{"compound": "In2GaAlS6", "space_group": "R3", "method": "GGA-PBE", "hole effective mass m_h* harmonically averaged over directions [m_e]": 0.693}
{"compound": "AlGa2N3", "space_group": "#156", "method": "HSE06@PBE", "computed energy gap [eV]": 3.6, "observed": "AlGa2N3 (alloy, P63mc): band gap 4.09 eV (film, photoluminescence peak)"}
{"compound": "AgGa2", "space_group": "I4/mmm", "method": "GGA-PBEsol", "enthalpy of formation [eV per atom]": 0.0}
{"compound": "SnPbSi4Ge6", "space_group": "#6", "method": "RPBE+SOC", "density of states within about 0.4 eV of the Fermi energy [states/eV per atom]": 0.051}
{"compound": "Co6CrGe6", "space_group": "#191", "method": "GGA-PBE", "net magnetization [μ_B/atom]": 0.0}
{"compound": "AsI3", "space_group": "R-3", "method": "r2SCAN+D3(BJ)", "mean atomic volume [Å³ per atom]": 39, "observed": "volume 40.19 Å³/atom (diffraction)"}
{"compound": "defect chalcopyrite mercury gallium selenide", "method": "PET-MAD-S 1.6 (machine-learned potential)", "mean atomic volume [Å³ per atom]": 26}
{"compound": "cubic zirconium oxysulfide", "method": "LDA", "remark": "doubtful: the k-points may have missed a band edge, or a crossing of bands", "effective mass of electrons [m_e]": 0.88}
{"compound": "Mn2TeSe", "space_group": "#156", "method": "GGA-PBEsol", "crystallographic density D_x [g/cm3]": 4.784, "⟨d_NN⟩ [Å]": 2.583, "lattice constant a [Å]": 4.266, "lattice constant c [Å]": 13.93, "average nearest-neighbor distance at the 4-coordinate Te site [Å]": 2.691}
{"compound": "KZrPBr2", "space_group": "P-6m2", "method": "PET-MAD-S 1.6 (machine-learned potential)", "compression modulus [GPa]": 40}
{"compound": "BaSi6", "space_group": "#63", "method": "GGA-PBE", "density of states within about 0.4 eV of the Fermi energy [states/eV per atom]": 0.314}
{"compound": "In2ScAlN4", "space_group": "#160", "system": "+0.5% biaxial strain in the (0001) plane", "method": "GGA-PBEsol", "computed energy gap [eV]": 1.5}
{"compound": "Na2CoGaO4", "space_group": "#12", "system": "+1.6% uniaxial strain along [010]", "method": "PET-OMat-S+D3(BJ) (machine-learned potential)", "remark": "without LO-TO splitting", "highest phonon wavenumber at q = 0 (without LO–TO splitting) [1/cm]": 558}
{"compound": "In3GaSe2S2", "space_group": "#156", "system": "-3% biaxial strain in the (0001) plane, other dimensions held", "method": "r2SCAN+rVV10", "lowest optical-branch frequency at the BZ center (negative for an imaginary mode) [1/cm]": 23.22}
{"compound": "GeSi3", "space_group": "#156", "method": "GGA-PBE", "elastic constant C33 [GPa]": 192.7, "elastic constant C44 [GPa]": 46.91}
{"compound": "ZrSiC2", "space_group": "#156", "method": "PET-OMat-S (machine-learned potential)", "mean atomic volume [Å³ per atom]": 13}
{"compound": "Hf3TiN4", "space_group": "#221", "method": "PW91", "density of states within about 0.2 eV of the Fermi energy [states/eV per atom]": 0.383}
{"compound": "matlockite (PbFCl)", "system": "at 4 GPa", "method": "SCAN", "effective mass of electrons [m_e]": 0.41}
{"compound": "Hf2AlB2", "space_group": "#65", "method": "SevenNet-l3i5 (machine-learned potential)", "remark": "without LO-TO splitting", "highest phonon wavenumber at q = 0 (without LO–TO splitting) [1/cm]": 884}
{"compound": "HfPtGe", "space_group": "#216", "system": "on the lattice of TiPtGe", "method": "GGA-PBE", "computed energy gap [eV]": 1.3}
{"compound": "HfZrS4", "system": "nanosheet", "method": "r²SCAN", "remark": "doubtful", "effective mass of electrons [m_e]": 0.46}
{"compound": "vacancy-ordered double perovskite rubidium hexachlorostannate", "system": "-1.5% uniaxial strain along [110]", "method": "HSE", "computed E_g (direct) [eV]": 3.796, "observed": "unstrained Rb2SnCl6 (Fm-3m): optical gap 4.42 eV (powder, diffuse reflectance)"}
{"compound": "Li2TaNbO6", "space_group": "R3", "system": "at 2.5 GPa", "method": "PET-OMat-S (machine-learned potential)", "mean atomic volume [Å³ per atom]": 11}
{"compound": "NbCu", "space_group": "Pm-3m", "method": "LAK", "enthalpy of formation [eV per atom]": 0.2}